Calculated properties

Crystal & Space group & System & Functional & Remark & Calculated band gap [eV] & lab value \\
\hline
orthorhombic BaBr2 & Pnma & on the r2SCAN+rVV10 structure & r2SCANh & - & 5.4 & - \\
monoclinic RbBiGeS$_4$ & P2$_1$/c & geometry: r2SCAN-rVV10 & PBEsol with ACBN0's U's & - & 2.4 & RbBiGeS4 (monoclinic): band gap = 2.23 eV \\
tetragonal Na$_2$Ti$_2$As$_2$O & I4/mmm & - & B3LYP & - & 0.8 & - \\
monoclinic TaCl$_5$ (tantalum pentachloride) & C2/m & - & HSEsol & - & 4.1 & - \\
beta-strontium cyanamide & - & at the r²SCAN equilibrium geometry & PBE0 & - & 5.1 & - \\
monoclinic Na$_2$CdGe$_2$Se$_6$ & Cc & geometry: r2SCAN-rVV10 & LC-ωPBE & - & 7.1 & - \\
cubic NiCr$_2$O$_4$ (nickel chromite) & Fd$\bar{3}$m & - & r2SCAN0 & - & 5.4 & optical gap = 1.8 eV (spinel, ceramic, 298 K, direct-transition plot, UV-Vis absorption) \\
orthorhombic barium iodide & - & - & optB86b-vdW & - & 3.2 & - \\
cubic Tl$_2$Cd$_2$(SO$_4$)$_3$ (thallium cadmium sulfate) & P2$_1$3 & - & vdW-DF2 & - & 3.7 & - \\
rhombohedral InF$_3$ (indium fluoride) & R$\bar{3}$c & - & r2SCAN+D3 & - & 5.2 & band gap = 8.2 eV \\
xenotime holmium phosphate & - & - & B3LYP & 4f levels left out & 8.2 & - \\
zinc-blende mercury telluride & - & - & HSE06, corrected for spin-orbit coupling & - & 0.0 & band gap = 0.0 eV (300 K) \\
half-Heusler HfPdSn & - & - & B3LYP & - & 1.1 & - \\
cubic sodium chlorate & - & - & DFT (r2SCAN) & - & 6.2 & - \\
paraelectric antimony sulfoiodide & - & geometry: r2SCAN-rVV10 & DD-RSH-CAM with spin-orbit coupling & - & 2.2 & band gap = 1.89 eV (paraelectric orthorhombic Pnma, single crystal, 300 K, optical absorption spectroscopy) \\
NaCl-type barium selenide & - & geometry: r2SCAN-rVV10 & G₀W₀@HSE06 & - & 3.8 & band gap = 3.58 eV \\
Ni3V2O8 & Cmce & - & HSE06+D3 & D3 may have made this false & 4.0 & band gap = 2.29 eV (Kagome staircase, single crystal, 300 K, optical absorption) \\
B1 sodium chloride & - & at the r²SCAN equilibrium geometry & TASK & - & 8.8 & band gap = 9.0 eV (approximate value) \\
bertrandite Be$_4$Si$_2$O$_7$(OH)$_2$ & - & - & vdW-DF-cx & - & 6.0 & - \\
vacancy-ordered double perovskite cesium tellurium bromide & - & - & DFT-PBE & - & 2.2 & optical gap = 1.9 eV (powder, absorption edge) \\
cubic Eu$_3$S$_4$ (europium(II,III) sulfide) & I$\bar{4}$3d & - & r2SCANh & - & 0.0 & optical gap = 1.7 eV (Th3P4 type, optical absorption edge) \\
cyanospinel potassium tetracyanocadmate & - & - & BEEF-vdW & - & 6.0 & - \\
cubic KI (potassium iodide) & Fm$\bar{3}$m & - & r2SCAN+D4 & - & 4.6 & band gap = 6.2 eV (rocksalt) \\
CaCl2-type CaBr2 & Pnnm & - & DFT-PBE & - & 4.5 & - \\